Co3Ir(11-20) slab (P-6m2), film thickness 3.9 Å; PBEsol; net moment: 1.40 μB/atom
MoSn4S10 (C2/m); HISS; net moment: 0.13 μB/atom
PtCu3Ni4Co2 (C2); r2SCAN; net moment: 0.62 μB/atom
CoFe5(11-20) slab (P-3m1), film thickness 4.0 Å; PBEsol; net moment: 2.49 μB/atom
CoFe5Mn2(11-20) slab (P-6m2), film thickness 4.9 Å; r2SCAN; net moment: 3.11 μB/atom
In5TiSc4(110) slab (P4/mmm), film thickness 6.6 Å; HSE06; net moment: 0.09 μB/atom
ZrTi2CrN4(11-20) slab (R3m), film thickness 7.6 Å; r2SCAN; net moment: 0.45 μB/atom
IrFe2(100) slab (C2/m), film thickness 4.2 Å; PBEsol; net moment: 1.84 μB/atom
Co7Ti2 (Fmmm); PBEsol; net moment: 0.82 μB/atom
Co (P6/mmm); PBEsol; net moment: 1.61 μB/atom; vs expt.: Co (fcc): saturation moment per atom = 1.75 μB (total moment, extrapolated to 0 K from data above 722 K, magnetisation)
NiKCl3 (C2/m); PBEsol+SOC; net moment: 0.40 μB/atom
NaCl-type BiPu(110) slab, film thickness 8.9 Å; PBEsol+SOC (remark: not the ground state); net moment: 2.43 μB/atom
Sn2VHfO8 (Immm); HISS; net moment: 0.08 μB/atom
lacunar spinel GaV4Se8 (F-43m); r2SCAN; net moment: 0.39 μB/atom; vs expt.: GaV4Se8 (rhombohedral distorted lacunar spinel, R3m): saturation moment per atom = 0.06538 μB (1.8 K, SQUID magnetometry)
Fe2Co3Pd3 (P3m1); HSE06; net moment: 1.67 μB/atom
PtCo5Mn6 (Immm); r2SCAN; net moment: 2.10 μB/atom
NiFe4, thin film exposing the (10-11) face, t_film ≈ 8 Å, surface ∥ parent {733}_cubic, outermost Fe → Ru; PBEsol; net moment: 1.86 μB/atom
Cu3Pt3Co(11-20) slab (R3m), film thickness 6.6 Å; r2SCAN; net moment: 0.34 μB/atom
Ba2PoMnO6 (Fm-3m); HSE12 (remark: not the ground state); net moment: 0.30 μB/atom
VTi2HfSe8 (P2/m), free-standing 2D crystal, layer number N = 1; HISS; net moment: 0.14 μB/atom
CrSbSe(001) slab (P213), film thickness 9.4 Å; PBEsol; net moment: 1.00 μB/atom
Cd2Mn3O8 (C2/m), (110) surface, 10.0 Å film; PBEsol (remark: not the ground state); net moment: 0.69 μB/atom
TlSmSe2 (R-3m); HISS; net moment: 1.29 μB/atom
Fe3B (Pnma); PBEsol; net moment: 1.23 μB/atom